[DFT-r2SCAN] LuNbO3 (Pbcm): mean atomic volume = 12.2 Å3/atom
[the learned potential PET-MAD, at its own relaxed structure and not DFT's] BaGa2As2 (P2_1/c): MLIP-relaxed volume = 25.88 Å3/atom, MLIP formation energy (MLIP-relaxed structures) = -0.808 eV per atom, MLIP energy above competing phases (MLIP-relaxed structures) = -21 meV atom⁻¹; vs experiment: volume 25.62 Å³/atom (200 K, diffraction)
[DFT-HSE06] AgGeIO6 (P312): theoretical energy band gap = 1.74 eV
[r2SCAN+rVV10] InZrSbO6 (P2_1): enthalpy of formation = -2.44 eV per atom